Simulation summary

crystal  symmetry  case  theory  remark  electron affinity [eV]  observed
magnesium zinc oxide MgZn3O4  Cm  (010) facet, 4.9 Å thick layer  vdW-DF-cx  -  3.72  -
rhombohedral MoS2  -  two-dimensional structure, 4 monolayers  LDA  doubtful  4.44  MoS2 (P63/mmc): electron affinity = 4 eV
Ga3AlAs4  Cm  (010) surface, 4.0 Å film  PBE0@PBE  -  3.11  -
Na5Cl3Br2 (100) surface  C2/m  18.2 Å thick layer  BLYP  -  1.22  -
yttrium scandium indium nitride YScInN3  Imm2  (010) facet, 9.4 Å thick layer  r2SCAN  -  2.29  -
GeSiN2O  P21  (100) surface, 14.4 Å film  PBE+D3(BJ)  -  3.75  -
Ga3PAsSb (11-20) surface  P3m1  6.1 Å thick layer  PBEsol  -  4.85  -
magnesium carbide MgC2  I4/mmm  (001) facet, 8.4 Å thick layer  SCAN  -  4.12  -
WSTe  -  two-dimensional structure  PBE0@PBE  doubtful  3.94  -
high-temperature clinoenstatite (MgSiO3)  C2/c  (001) facet, 9.8 Å thick layer  PBE+D3  -  3.35  -
magnesium aluminum hydride MgAl2H8  -  two-dimensional structure  HSE06  -  2.74  -
BiSeCl (010) surface  Pnma  6.2 Å thick layer  LDA  -  4.59  -
lead tin selenide Pb4SnSe5  R-3m  (010) facet, 4.3 Å thick layer  PBEsol  -  3.33  -
indium gallium aluminum arsenide InGaAlAs3  -  (10-10)-oriented slab, slab thickness of about 7 Å, indexed in the ordered cell, As atoms nearest the surface replaced with P  PBEsol  -  4.18  -
scandium aluminum nitride ScAlN2  Pna21  (010) facet, 6.8 Å thick layer  HSE06  -  1.75  -
HfZrS4  P2/m  sheet, 2 layers  LDA  -  5.61  -
iron chloride FeCl3  -  two-dimensional structure  LAK  -  6.38  -
InGaSeTe  Cm  two-dimensional structure, 2 monolayers  HSE06@PBE  -  4.05  -
Si (001) surface  -  9.5-Å-thick slab passivated with hydrogen  LDA  -  4.02  -
SnGeSeTe  R3m  (11-20) surface, 8.4 Å film  PBEsol  -  4.11  -
AlBNP (11-20) surface  P3m1  11.1 Å thick layer  HSE06@PBE  -  3.10  -
β-Ga2O3 (100) surface  C2/m  17.9 Å thick layer  r2SCAN  -  4.47  electron affinity = 4 eV (single crystal, (100) face, photoemission spectroscopy)
indium aluminum nitride InAlN2  R3m  (11-20) facet, 9.9 Å thick layer  HSE06@PBE  -  4.04  -
strontium sulfide SrS  -  (110)-oriented slab, ≈8 Å thick, Sr → Sn substitution at the outermost Sr sites  PBEsol  -  4.27  -
KYC4  C2/m  (010) surface, 3.9 Å film  PBE  -  2.83  -
Ge2Si  P3m1  (11-20) surface, 5.9 Å film, hydrogen-capped  r2SCAN  -  3.06  -
MgGeN2 (11-20) surface  R3m  9.6 Å thick layer  PBE  -  4.06  -
β-NaFeO2-type LiGaS2 (100) surface  -  13.1 Å thick layer  PBE0@PBE  -  2.85  -
half-Heusler TiNiSi (110) surface  -  9.8 Å thick layer  PBEsol  -  4.15  -
orthorhombic SnSe  Pnma  two-dimensional structure, thickness 1 layer  PBE  -  3.34  SnSe (orthorhombic (GeS-type, Pnma)): electron affinity = 4.03 eV ((100) face, photoemission plus optical absorption)
GeS  R3m  (11-20) surface, 7.5 Å film  RPBE  -  3.81  GeS (Pnma): electron affinity = 4.11 eV (photoemission ionisation energy minus band gap)
gallium phosphide GaP  -  (110) facet, 3.8 Å thick layer  PBE+SOC  -  3.74  electron affinity = 3.74 eV ((110) face, photoemission ionisation energy less the band gap)